{"formula": "Ta3Fe5Be2", "sg": "P4/mbm", "xc": "r2SCAN", "net magnetic moment μ [μB/atom]": 0.08}
{"formula": "CsSmMgSe3", "sg": "Cmcm", "xc": "r2SCAN", "calculated density [g/cm³]": 4.59, "energy relative to the most stable decomposition products [meV/atom]": 4}
{"formula": "Lu2CuGa3", "sg": "P3m1", "xc": "r2SCAN", "rigidity modulus [GPa]": 64, "Young's modulus [GPa]": 155}
{"formula": "ScGaTe3", "sg": "Pnma", "xc": "r2SCAN", "average volume per atom [Å³/atom]": 32.6}
{"formula": "Ca2CoSi", "sg": "P4/nmm", "xc": "r2SCAN", "calculated density [g/cm³]": 2.83, "energy relative to the most stable decomposition products [meV/atom]": 58, "cohesive energy [eV/atom]": 3.74, "density of states at the Fermi energy [per eV per atom]": 0.55}
{"formula": "NaInMo2O8", "sg": "I-4", "case": "H interstitial (H_i)", "xc": "the study of a defect in HSE06 (with r2SCAN+rVV10's lattice and size correction)", "HSE06 ΔE_form(H_i, q = +1) at the top of the valence band with the chemical potential taken from H2 gas [eV]": -2.28}
{"formula": "(101)-oriented In3Te2Se2 surface", "sg": "C2/m", "xc": "r2SCAN+rVV10", "WF [eV]": 4.45}
{"formula": "KRhGa2", "sg": "P4/nmm", "xc": "r2SCAN+rVV10", "E_f [eV/atom]": -0.27}
{"formula": "HgZnAsI", "sg": "Pmma", "xc": "HSE06+D3", "computed direct band gap [eV]": 2.39, "computed band gap in the presence of spin-orbit coupling [eV]": 2.27, "calculated density [g/cm³]": 6.68, "energy relative to the most stable decomposition products [meV/atom]": 26}
{"formula": "Hf5N2", "sg": "C2/c", "xc": "r2SCAN", "bulk modulus B [GPa]": 174}
{"formula": "Sc6In2N5", "sg": "P63/mmc", "xc": "r2SCAN", "net magnetic moment μ [μB/atom]": 0.00}
{"formula": "La2CdTe4", "sg": "Fd-3m", "xc": "HSE06", "computed bandgap energy [eV]": 0.72}
{"formula": "Be2GeO4", "sg": "R-3", "xc": "r2SCAN", "rigidity modulus [GPa]": 88, "Young's modulus [GPa]": 225}
{"formula": "NbTeSeBr2", "sg": "P-1", "xc": "r2SCAN+D4", "average volume per atom [Å³/atom]": 28.7}
{"formula": "wurtzite CdSe", "sg": "P63mc", "xc": "HSE06+D3", "computed bandgap energy [eV]": 1.64, "experiment": "band gap = 1.74 eV (α, 298 K)"}
{"formula": "Cu3Si", "sg": "Pmmn", "xc": "r2SCAN", "average volume per atom [Å³/atom]": 11.6}
{"formula": "Ti4Hg2Zn3", "sg": "I4/mmm", "xc": "r2SCAN", "rigidity modulus [GPa]": 39, "Young's modulus [GPa]": 104}
{"formula": "SnTaS2", "sg": "R-3m", "xc": "r2SCAN+rVV10", "calculated density [g/cm³]": 7.21, "energy relative to the most stable decomposition products [meV/atom]": 62, "cohesive energy [eV/atom]": 5.40, "density of states at the Fermi energy [per eV per atom]": 0.41, "experiment": "SnTaS2 (P63/mmc): density = 7.31 g/cm³ (density from cell, neutron powder diffraction)"}
{"formula": "(130)-oriented ZrGeSi surface", "sg": "Cmcm", "xc": "r2SCAN", "surface energy γ [J/m²]": 1.40}
{"formula": "Rb2ZrSb2Te6", "sg": "C2/m", "xc": "r2SCAN+rVV10", "average volume per atom [Å³/atom]": 38.2}
{"formula": "Zr2InCBi", "sg": "R3m", "xc": "r2SCAN", "net magnetic moment μ [μB/atom]": 0.00}
{"formula": "La4Ti3O12", "sg": "P-1", "xc": "HSE06", "computed bandgap energy [eV]": 4.39, "experiment": "La4Ti3O12 (R-3): optical gap = 3.9 eV (at an unstated temperature, from a diffuse-reflectance Tauc plot, on a powder)"}
{"formula": "NiSc5Nb6O24", "sg": "P2/c", "xc": "r2SCAN", "calculated density [g/cm³]": 4.92, "energy relative to the most stable decomposition products [meV/atom]": 28, "cohesive energy [eV/atom]": 6.78}
{"formula": "Na2Lu4Si8PN17", "sg": "Cm", "xc": "r2SCAN", "E_f [eV/atom]": -1.39}
{"formula": "Ag15InAl16Te8S24", "sg": "P1", "xc": "r2SCANh", "computed bandgap energy [eV]": 1.96}
{"formula": "Co2IrPd6Pt", "sg": "P4/mmm", "case": "double counting: fixed, kelvin: 600", "xc": "r2SCAN+DMFT at 600 K with a fixed double counting, paramagnetic", "energy gap from paramagnetic DMFT [eV]": 0.0, "correlation-induced mass enhancement calculated with DMFT": 1.49, "DMFT-calculated electronic heat capacity coefficient per f.u. [mJ/(mol K²)]": 60.4, "largest long-time local moment (z component, paramagnetic DMFT) [μ_B]": 0.78, "largest unscreened (instantaneous) local moment along one axis within DMFT [μ_B]": 1.66}
{"formula": "Li2Cu2SiTe3Se", "sg": "Pmn2_1", "case": "H interstitial (H_i)", "xc": "r2SCAN, against HSE06's band edges", "donor depth below E_c [eV]": 1.09, "deepest defect transition level, from the nearer of the VBM and CBM [eV]": 0.54, "acceptor level above the VBM [eV]": 0.54, "E_f(H_i⁺, E_F = E_VBM) [eV]": 1.15}
{"formula": "CsRbSiTe3", "sg": "P2/m", "xc": "r2SCAN+rVV10", "E_f [eV/atom]": -0.81}
{"formula": "Pt2AgAu3", "sg": "Cmcm", "case": "(130) surface", "xc": "r2SCAN+rVV10", "WF [eV]": 5.34}
{"formula": "(10-10)-oriented Ba3Sr3CuSb2 surface", "sg": "P-62m", "xc": "r2SCAN", "surface energy γ [J/m²]": 0.44}
{"formula": "Ag3In4O8", "sg": "R-3m", "xc": "r2SCAN", "remark": "the magnetic order is undecided", "net magnetic moment μ [μB/atom]": 0.06}
{"formula": "BeAl2SiO6", "sg": "P-1", "xc": "r2SCAN", "computed bandgap energy [eV]": 6.24}